DFT results

1. Zn2Ge2P2SbAs (P1), +2.4% biaxial strain in the (001) plane: PBEsol (remark: without LO-TO splitting) highest optical phonon frequency at Γ 352 cm-1
2. VRuIrGa (F-43m): r²SCAN+SOC electronic DOS in a window of about ±0.2 eV centered on the Fermi energy 0.689 states/eV per atom, largest atomic spin magnetic moment 1.074 μB, maximum absolute site-resolved orbital moment m_orb 0.026 μB
3. Ag₂ZnSiS₄ (No. 121): r²SCAN+D3(BJ)-ATM (remark: without LO-TO splitting) highest optical phonon frequency at Γ 516 cm-1
4. cubic double perovskite strontium aluminum tantalate: HSE06 calculated E_g 5.2 eV
5. Cs4Ca4SbPAs2 (I4mm): PBEsol ε(0) 13
6. CsRbAuAs (No. 40): r2SCAN orientationally averaged electronic relative permittivity ε_r,∞ 6.189, long-wavelength refractive index n_∞ averaged over polarisation directions 2.488
7. LuHOSe (No. 11): BLYP orientationally averaged electronic relative permittivity ε_r,∞ 5.518, long-wavelength refractive index n_∞ averaged over polarisation directions 2.349
8. Nb₃Ni (No. 223): r2SCAN electron-phonon mass enhancement parameter λ 0.959, average distance an electron travels between collisions at 300 K 1.806 nm
9. AuPbCl₃ (No. 6): optB86b-vdW (remark: doubtful) directional harmonic mean hole mass ⟨1/m_h*⟩⁻¹ 2.776 m₀
10. half-Heusler ZrRhSb: PBEsol (remark: doubtful) ε(0) 23
11. AlGa3N4 (Amm2): PBEsol cell volume per atom 12 Å³ per atom
12. SrZn₂P₂ (No. 164), at 12 GPa: vdW-DF-C09 calculated smallest valence-to-conduction band gap at the same k-point 1.306 eV; vs experiment: SrZn2P2 (P-3m1) at ambient pressure: smallest direct gap = 1.89 eV (powder, diffuse reflectance)
13. Rb₂AgInBr₄ (No. 10): LDA electron effective mass 0.68 m₀
14. RbCdYF₆ (No. 149), same cell size and shape as RbCdBiF₆: r²SCANh calculated smallest valence-to-conduction band gap at the same k-point 6.781 eV
15. LiNO₂ (No. 44): LDA formation energy per atom -1.3 eV atom⁻¹; vs experiment: LiNO2 (phase not stated): formation enthalpy = -372.4 kJ/mol, or -0.9649 eV/atom (298 K)
16. NaAg₄Br₅ (No. 139), same cell size and shape as NaAg₄Cl₅: r2SCAN calculated E_g 1.5 eV
17. NbIrCo₂ (No. 123), under biaxial strain of -1.6% in the (110) plane: HSEsol cell volume per atom 12 Å³ per atom
18. InAl₃Ga₃P₄Sb₃ (No. 8), under biaxial strain of +3% in the (001) plane: r2SCAN cell volume per atom 25 Å³ per atom
19. BiSb₃S₄Te₂ (No. 8), [010] axis strained uniaxially by -1%: r²SCAN+D3(BJ) cell volume per atom 27 Å³ per atom
20. Ti2RuAl5 (Cmmm): mBEEF calculated E_g 0.0 eV
21. GeIn₂Te₄ (No. 160): HSE12+SOC calculated E_g 0.0 eV
22. SrCu₂Al₉ (No. 191): HSE06 formation energy per atom -0.1 eV atom⁻¹
23. ordered ZnS₀.₄Se₀.₆ (No. 119): r2SCAN cell volume per atom 21 Å³ per atom
24. ordered Si₀.₁Ge₀.₉ (No. 119), uniaxial [110] strain of +1.6%, laterally clamped: LDA strain energy 2.259 meV/atom, uniaxial stress σ (positive in tension) 2.080 GPa
25. ScIn3O6 (R3): SevenNet-0 (machine-learned potential) lowest Γ-point phonon frequency excluding acoustic modes (imaginary reported as negative) 122.2 cm-1
26. Rb₂TaSBr₅ (No. 107): r2SCAN (remark: without LO-TO splitting) highest optical phonon frequency at Γ 476 cm-1
27. BiSAt (No. 11), [100] axis strained uniaxially by +3%: HSE06+D3(BJ) (remark: without LO-TO splitting) highest optical phonon frequency at Γ 259 cm-1
28. Ca₂La₂Ir₃RuSn₄ (No. 42): r²SCAN+rVV10+SOC cell volume per atom 24 Å³ per atom
29. CsRb₂KH₄ (No. 123), under biaxial strain of -4.5% in the (001) plane: PET-OMat-S (machine-learned potential) (remark: without LO-TO splitting) highest optical phonon frequency at Γ 722 cm-1
30. KLi₆PO₆ (No. 166): PET-OMAD-S (machine-learned potential) lowest Γ-point phonon frequency excluding acoustic modes (imaginary reported as negative) 101.2 cm-1, direction-averaged lattice contribution to the thermal conductivity at 300 K 7.480 W/(m·K), κ_ph(300 K) perpendicular to the c axis 7.650 W/(m·K), lattice thermal conductivity κ_L along c at 300 K 7.141 W/(m·K), average κ_L at 300 K (isotopically pure) 7.569 W/(m·K)
31. In₃Al₂GaN₆ (No. 12): PET-OMat-S (machine-learned potential) bulk modulus K 189 GPa
32. Be₃Hg₂ZnS₆ (No. 156), under biaxial strain of -3.6% in the (0001) plane: r2SCAN out-of-plane strain ε_⊥ for the (0001) orientation 1.763 %